Simulation summary

Ni₂O₉Te₃ [P6₃/m, no. 176] by PBE+U => largest atomic spin magnetic moment 1.620 μ_B
Cr₂Li₄O₁₂Ti₃ [P-1, no. 2] by DFT (r2SCAN) => largest atomic spin magnetic moment 2.110 μ_B
K6PbNiO5 [P-1] by DFT (r2SCAN) => largest atomic spin magnetic moment 1.510 μ_B
Mn₂O₆V [Cmce, no. 64] by PBE+U => largest atomic spin magnetic moment 4.000 μ_B
BCoMgO₄ [Ccc2, no. 37] by PBE+U => largest atomic spin magnetic moment 2.920 μ_B
MgMn₄O₁₂V₃ [R-3, no. 148] by PBE+U => largest atomic spin magnetic moment 4.420 μ_B
CaFeSi2O6 [C2/c], -2% biaxial strain in the (100) plane by DFT (PBEsol) => largest atomic spin magnetic moment 3.384 μ_B, strain energy 5.521 meV per atom, average in-plane normal stress (+ tensile, − compressive) -4.116 GPa
AlTe₈V₄ [F-43m, no. 216] by hybrid DFT (HSE06) => largest atomic spin magnetic moment 2.112 μ_B
Cl₂Mn [P4₂/nmc, no. 137] by PBE0 (remark: not the ground state) => largest atomic spin magnetic moment 4.546 μ_B
CuF₁₂FePt₂ [P-1, no. 2], -1.5% [100] uniaxial strain by DFT (PBEsol) => largest atomic spin magnetic moment 3.885 μ_B, strain energy 0.619 meV per atom, uniaxial normal stress (compression negative) -0.459 GPa
La4Fe3Sb8 [P-4m2] by DFT (PBE) => largest atomic spin magnetic moment 2.740 μ_B
LiMn₃NaO₆ [C2, no. 5] by r2SCAN+rVV10 => largest atomic spin magnetic moment 3.656 μ_B
CdMnTe2 [P3m1] by DFT (PBEsol) (remark: not the ground state) => largest atomic spin magnetic moment 4.262 μ_B
Na₂NbNi₃O₈ [R-3m, no. 166] by DFT (r2SCAN) => largest atomic spin magnetic moment 1.050 μ_B
Ti₃Zn₅ [P4/mmm, no. 123] by r2SCAN+rVV10 (remark: doubtful) => largest atomic spin magnetic moment 0.798 μ_B
Fe11ZnO16 [P-4m2] by PBE+U => largest atomic spin magnetic moment 4.320 μ_B
Li₂MnO₈V₃ [R3m, no. 160], at the lattice parameters of Li₂MnNb₃O₈ by DFT (PBE) => largest atomic spin magnetic moment 4.603 μ_B
Ag₃CrFe₃O₈ [C2/m, no. 12] by PBE+U => largest atomic spin magnetic moment 4.240 μ_B
CoGeSr [P2₁2₁2₁, no. 19] by DFT (PBE) => largest atomic spin magnetic moment 0.560 μ_B
SeTeV, free-standing 2D crystal, uniaxially strained by +2% along a shortest lattice vector by DFT (PBEsol) => largest atomic spin magnetic moment 1.015 μ_B
CuMnO₂ [P-1, no. 2] by LDA+U => largest atomic spin magnetic moment 3.735 μ_B [observed: ordered moment = 3.03 μB (triclinic low-temperature crednerite (C-1 setting), for Mn, 4 K, neutron powder diffraction)]
Pb2TiRuO6 [Pmm2] by DFT (PBE) => largest atomic spin magnetic moment 0.453 μ_B
Bi₂MnTe₄, free-standing 2D crystal, under an in-plane biaxial strain of +2% by DFT (PBE) => largest atomic spin magnetic moment 4.240 μ_B, strain energy 5.036 meV per atom, average in-plane stress σ_2D (+ tensile, − compressive) 1.721 N/m
CeP [Fm-3m] by DFT (PBEsol) => largest atomic spin magnetic moment 0.323 μ_B [observed: ordered moment = 0.8 μB (for Ce)]
T-phase BiFeO₃ by DFT-LDA => largest atomic spin magnetic moment 3.571 μ_B [observed: BiFeO3 (R3c): ordered moment = 3.9 μB (for Fe, give or take 0.2, including the spin that spreads onto neighbouring oxygen, at 5 K, by inelastic neutron scattering, on a single crystal)]
Br₃CsV [P6₃/mmc, no. 194], +1.5% equibiaxial strain in (10-10) by RPBE (remark: not the ground state) => largest atomic spin magnetic moment 2.503 μ_B [observed: unstrained Br3CsV (CsNiCl3 type, P63/mmc): ordered moment = 1.8 μB (for V, extrapolated to 0 K, neutron diffraction)]
F₄LiMn [Pbcn, no. 60] by DFT (r2SCAN) => largest atomic spin magnetic moment 3.780 μ_B
VRuO3 [R3c] by DFT (PBE) => largest atomic spin magnetic moment 1.118 μ_B
Cl₆K₃Mo [Fm-3m, no. 225] by AM05 => largest atomic spin magnetic moment 2.374 μ_B
SbCrO3 [P4mm], at 6 GPa by DFT (PBE) => largest atomic spin magnetic moment 2.561 μ_B
HfO₈Ti₂V [P2, no. 3], +1.6% equibiaxial strain in (010) by hybrid DFT (HSE06) => largest atomic spin magnetic moment 0.778 μ_B
F₄KNaNi [I4mm, no. 107] by DFT (r2SCAN) => largest atomic spin magnetic moment 1.669 μ_B